Calculated properties

[DFT-PBEsol] B32 InNa: a-axis length = 7.312 Å, crystallographic density Dx = 4.683 g/cm^3, average nearest-neighbor distance = 3.166 Å, d_min(In–first shell) = 3.166 Å, longest center-to-vertex distance in the In coordination polyhedron = 3.166 Å; vs expt.: a = 7.3 Å (NaTl type), density = 4.7 g/cm³ (B32)
[DFT-PBEsol] Al2GaNP2 [P3m1], (0001)-plane biaxial strain: -2.25%: strain energy Es = 11.69 meV per atom, ⟨σ∥⟩ (tension positive) = -5.071 GPa
[LAK] rock-salt HfN [Fm-3m]: DOS near EF (about ±0.4 eV) = 0.292 states/eV per atom
[DFT-PBEsol] Heusler InPd2Sc: a-axis length = 6.486 Å, crystallographic density Dx = 9.072 g/cm^3, average nearest-neighbor distance = 2.808 Å
[HSE06@PBE] AlBN2 [P-4m2]: theoretical E_gap = 3.99 eV
[DFT-r2SCAN] W2RhAl5 [P4/mmm]: formation energy per atom = -0.14 eV/atom
[PET-OMAD-S (machine-learned potential)] CdGeO3 ilmenite: G_VRH = 52.84 GPa, E_Hill = 143.1 GPa, elastic constant C11 = 297.6 GPa, elastic constant C12 = 143.3 GPa, elastic constant C13 = 99.20 GPa, elastic constant C33 = 221.1 GPa
[DFT-PBEsol] Y3Cu2Au [P-3m1]: DOS near EF (about ±0.4 eV) = 0.692 states/eV per atom, G_VRH = 36.73 GPa, E_Hill = 96.15 GPa, highest zone-center phonon frequency of the computed cell = 150.3 cm⁻¹, mixing enthalpy with respect to Pm-3m YCu and Pm-3m YAu = -0.047 meV per atom, Poisson's ratio from the Hill-averaged bulk and shear moduli = 0.309
[DFT-PBE] fluorite-type In2Au, uniaxially strained by +2% along [110]: DOS near EF (about ±0.2 eV) = 0.350 states/eV per atom, average band velocity magnitude at EF = 11.36 10⁵ m/s, strain energy Es = 1.222 meV per atom, tension-positive uniaxial stress = 0.940 GPa
[DFT-PBEsol] TiMoAl2 [I4/mmm]: ρ0λ within the basal plane = 12.28 10⁻¹⁶ Ω m², ρλ product along [001] = 7.970 10⁻¹⁶ Ω m²
[DFT-PBEsol] Föppl-structure LiO, (11-20)-plane biaxial strain: -1.5%: volume = 7.8 Å³/atom; vs expt.: unstrained LiO (P63/mmc): volume = 8.47 Å³/atom (diffraction)
[DFT-PBE] B1 SrS, (001)-plane biaxial strain: +1.5% (remark: doubtful): electron effective mass m* = 0.42 m0